Benchmark for Eu2SiS4 (P21/m)

Density. Calculations give 4.57 g/cm³ with PBE, 4.61 g/cm³ with r2SCAN and 4.73 g/cm³ with r2SCAN+rVV10. Measurements give 4.561 g/cm³ (monoclinic, single crystal, calculated from X-ray cell) and 4.563 g/cm³ (monoclinic, 100 K, calculated from X-ray cell).

Volume. Calculations give 24.56 Å³/atom with PBE+U, 23.1 Å³/atom with r2SCAN+rVV10, 23.67 Å³/atom with r2SCAN and 23.89 Å³/atom with PBE. Experiment gives 23.93 Å³/atom (100 K, diffraction) and 23.94 Å³/atom (diffraction).